DFT results

formula; space group; system; observed; theory; mean atomic volume [Å³ per atom]
TiPt₂Pd; P4mm, no. 99; -; -; EAM (force field); 16
ZrTiN₂; Cmmm, no. 65; biaxially strained by -0.5% in the (010) plane; -; r2SCAN; 11
InGaP₂; P4/mmm, no. 123; -; -; SevenNet-0 (machine-learned potential); 22
ZrO2; Pca21; -0.8% uniaxial strain along [001]; unstrained ZrO2 (Pca21): volume 11.28 Å³/atom (diffraction); PBE; 12